Computed values

Within HSE06, on the structure from r2SCAN+rVV10, trizirconium tetranitride (Pnma) is found to have a HSE06 electronic dielectric constant of 8.73.
Within HSE06, on the structure from r2SCAN+rVV10, fluorite thorium(IV) oxide is found to have a HSE06 electronic dielectric constant of 4.27. Experiment gives it an electronic permittivity of 4.7 (295 K, infrared ellipsometry).
Within HSE06, on the structure from r2SCANh, grossular (Ca3Al2Si3O12) is found to have a HSE06 electronic dielectric constant of 2.98.
Within HSE06, on the structure from r2SCAN, KSc2F7 (Cmmm) is found to have a HSE06 electronic dielectric constant of 2.18.